Formula, Space group, System, Functional, Remark, Result, measured
zincblende AlSb, -, -, DFT (PBE), -, volume per atom 30 Å^3/atom, volume 28.86 Å³/atom (diffraction)
FeCoNi2, Cmmm, -, PW91, -, magnetic moment 1.4 Bohr magnetons per atom, -
AlB4N3P2, Cm, -, DFT (r2SCAN), doubtful: it includes the strain energy of another functional's geometry, formation energy per atom -0.6 eV/atom, -
ordered Si0.5Ge0.25Sn0.25, "P-4m2, no. 115", +2.4% (001) biaxial strain, LAK, -, calculated bandgap energy 0.4 eV, -
PbGeCSi, "P3m1, no. 156", -, DFT-LDA, -, minimum optical phonon frequency ω_min at the Γ point (imaginary modes negative) 25.37 cm^-1, -
ordered AuGaS1.5Te0.5, -, sheet, hybrid DFT (HSE06), doubtful: this k-mesh is coarse for a metal, WF 5.9 eV, -
TiO2, "P6_222, no. 180", shear strain of +3% between the [1-100] and [11-20] directions, DFT (PBEsol), -, strain energy 1.066 meV atom⁻¹; τ_shear 0.584 GPa, -
AuBr, -, "sheet, in-plane uniaxial ε = +3%, ⊥ shortest lattice translation", TPSS, -, EA 3.3 eV, -
gamma-Si3N4, Fd-3m, at 4 GPa, revPBE, doubtful, directionally averaged hole effective mass (harmonic mean) 0.746 m_0, -
tetragonal PbTiO3, P4mm, -1% biaxial strain in the (110) plane, optB88-vdW, doubtful, average electron effective mass 0.85 m_0, -
AgIn2Sn2, I4mm, -, SevenNet-0 (machine-learned potential), -, volume per atom 26 Å^3/atom, -
ordered InP0.5Sb0.5, "C222, no. 21", in the In2AsSb lattice, DFT (PBEsol), -, density of states N(E) averaged over approximately EF ± 0.2 eV 0.442 states/eV per atom; Fermi-surface average of vF 8.866 10⁵ m/s, -
ordered Cd0.4Zn0.6Se0.2Te0.8, "R3m, no. 160", -, DFT (PBEsol), -, calculated bandgap energy 0.5 eV, -
inverse spinel Co2SnO4, Imma, -, DFT (r2SCAN), -, highest spin moment of any atom 2.640 μ_B, "Co2SnO4 (alloy, Fd-3m): ordered moment 2.04 μB (for Co, 1.6 K, neutron powder diffraction)"
LiAg2Cl6, "P321, no. 150", -, SevenNet-0 (machine-learned potential), -, GH 4.06 GPa; aggregate Young's modulus Y (VRH) 11.42 GPa; C11 26.06 GPa; C12 21.17 GPa; C13 14.94 GPa; C33 31.35 GPa, -
SiC, "Amm2, no. 38", -, Tersoff (force field), doubtful: the result may have an error that comes from the set-up or the analysis; without LO-TO splitting, maximum zone-center phonon frequency (no LO-TO splitting) 1637 cm^-1, "SiC (3-layer polytype, F-43m): highest zone-centre phonon 795 cm⁻¹ (Raman)"